SnSi3 (P-4m2), on the lattice of GeSi3 by GFN1-xTB (tight binding) -> single-crystal elastic constant C11 155.1 GPa, single-crystal elastic constant C12 80.23 GPa, single-crystal elastic constant C13 99.73 GPa, single-crystal elastic constant C33 141.5 GPa, single-crystal elastic constant C44 -18.13 GPa
β-Ti by LDA (remark: doubtful: the cell is unstable against strain in DFT) -> single-crystal elastic constant C11 110.3 GPa, single-crystal elastic constant C12 123.4 GPa, single-crystal elastic constant C44 33.24 GPa
SbGaP2 (P3m1) by MACE-MPA-0 (machine-learned potential) (remark: doubtful: the cell is unstable against strain in DFT) -> single-crystal elastic constant C11 80.70 GPa, single-crystal elastic constant C12 27.44 GPa, single-crystal elastic constant C13 -11.58 GPa, single-crystal elastic constant C33 24.12 GPa, single-crystal elastic constant C44 -24.16 GPa
alpha-Sn by CHGNet 0.3.0 (machine-learned potential) -> single-crystal elastic constant C11 38.18 GPa, single-crystal elastic constant C12 44.79 GPa, single-crystal elastic constant C44 -9.76 GPa; vs observed: C11 = 70 GPa (inelastic neutron scattering data), C12 = 29.3 GPa (gray tin), C44 = 36.2 GPa (gray tin)
TiCoCuNi (P4mm) by PET-OMat-S (machine-learned potential) -> single-crystal elastic constant C11 169.5 GPa, single-crystal elastic constant C12 205.4 GPa, single-crystal elastic constant C13 110.3 GPa, single-crystal elastic constant C33 265.3 GPa, single-crystal elastic constant C44 75.58 GPa
B2 TaRu (Pm-3m) by r2SCAN (remark: doubtful: the cell is unstable against strain in DFT) -> single-crystal elastic constant C11 104.3 GPa, single-crystal elastic constant C12 354.1 GPa, single-crystal elastic constant C44 86.99 GPa
KFe2BiAs (I4mm) by MACE-MPA-0 (machine-learned potential) -> single-crystal elastic constant C11 38.19 GPa, single-crystal elastic constant C12 40.66 GPa, single-crystal elastic constant C13 20.26 GPa, single-crystal elastic constant C33 43.10 GPa, single-crystal elastic constant C44 14.83 GPa
Lu2InGaSe6 (P-3m1) by PET-MAD-S 1.6 (machine-learned potential) -> single-crystal elastic constant C11 45.30 GPa, single-crystal elastic constant C12 77.15 GPa, single-crystal elastic constant C13 31.51 GPa, single-crystal elastic constant C33 95.36 GPa, single-crystal elastic constant C44 16.40 GPa